crystal & space group & case & expt. & method & remark & result \\
\hline
Al4P3As & I-42m & - & - & MACE-MPA-0 (machine-learned potential) & - & shear modulus (Hill average) 43.20 GPa; Young's modulus (Hill average) 112.5 GPa; elastic constant C11 130.5 GPa; elastic constant C12 76.95 GPa; elastic constant C13 76.97 GPa; elastic constant C33 128.9 GPa \\
Sb & Pm-3m & at 2 GPa & Sb (Pm-3m) at ambient pressure: volume = 31.55 Å³/atom (diffraction) & PET-OMat-S (machine-learned potential) & - & volume 28.8 Å³/atom \\
MgZn7O8 & Pm & -1.6% biaxial strain in the (010) plane & - & DFT (PBE) & - & lattice constant a 7.641 Å; lattice constant b 3.350 Å; lattice constant c 7.642 Å; density 5.192 g/cm³; mean distance to the nearest neighbour 1.989 Å; shortest distance from O to its first shell of neighbours 1.974 Å \\
Cd2SSe & P3m1 & +0.5% uniaxial strain along [0001] & - & Stillinger-Weber (force field) & - & volume 26.3 Å³/atom \\
SnGe2SiO8 & Cmm2 & - & - & DFT (PBEsol) & - & mean electron effective mass 0.25 m_e \\
Te2PbO6 & P2_1/c & - & - & DFT (PBE) & doubtful: it includes the strain energy of another functional's geometry & formation energy -0.93 eV/atom \\
Ga2PdLi & Fm-3m & - & volume = 13.87 Å³/atom (diffraction) & r2SCAN meta-GGA & - & volume 14.3 Å³/atom \\
HfMnO2Br2 & Pmm2 & - & - & vdW-DF-C09 & - & net magnetic moment 0.00 μB/atom \\
InAl3P2As2 & Pmm2 & +3% biaxial strain in the (010) plane & - & GFN1-xTB (tight binding) & - & energy relative to the unstrained cell 14.04 meV/atom; mean in-plane stress, positive in tension 3.339 GPa \\
VInCa2O6 & P4/mmm & - & - & PET-OMAD-S (machine-learned potential) & without LO-TO splitting & highest zone-center phonon frequency 869 cm-1 \\
Sn2GeSiO8 & I-4 & -0.75% biaxial strain in the (100) plane & - & DFT (PBEsol) & - & volume 10.0 Å³/atom \\
ZnSnPAs & Pmm2 & +1% uniaxial strain along [010] & - & PET-OMat-S (machine-learned potential) & - & volume 24.9 Å³/atom \\
InB2N3 & Amm2 & - & - & rVV10 & - & formation energy -0.32 eV/atom \\
W2TaCN2 & P3m1 & at 2 GPa & - & CHGNet 0.3.0 (machine-learned potential) & doubtful: it relaxed to a cell whose proportions differ from the given one's by over 8% & volume 12.5 Å³/atom \\
cubic K2SiF6 & Fm-3m & -1.6% uniaxial strain along [001] & - & BLYP & - & mean electron effective mass 0.55 m_e \\
alpha-PbO & P4/nmm & -0.5% biaxial strain in the (001) plane & - & DFT-LDA & - & lowest optical phonon at the zone centre (negative if imaginary) 87.11 cm⁻¹ \\
PbInTi6 & P-6m2 & -1% biaxial strain in the (11-20) plane & - & DFT-LDA & doubtful & density of states within about 0.2 eV of the Fermi level 0.878 states/eV per atom \\
Sn2TaSe6 & P-3m1 & - & - & PBE+D3(BJ) & - & calculated band gap 0.00 eV \\
ilmenite-type SnMgO3 & R-3 & - & - & DFT (PBE) & - & mean electron effective mass 0.30 m_e \\
CoGe & P63/mmc & - & - & DFT (PBEsol) & - & density of states within about 0.2 eV of the Fermi level 0.553 states/eV per atom; mean Fermi velocity 4.998 10⁵ m/s; shear modulus (Hill average) 54.02 GPa; Young's modulus (Hill average) 147.0 GPa; energy relative to the P213 structure 72.32 meV/atom \\
NaZnF3 & Pnma & - & - & HSE06@PBE & - & calculated band gap 6.38 eV \\
Zn2Pb4SeTe5 & Pm & -2.4% biaxial strain in the (010) plane, other dimensions held & - & HSE06@PBE & - & calculated band gap 0.86 eV \\
TiAl2SrO6 & R32 & at 5 GPa & - & HSE06 hybrid DFT & - & calculated band gap 3.14 eV \\
SiCO4 & P21 & - & - & DFT (PBEsol) & - & mean electron effective mass 0.59 m_e \\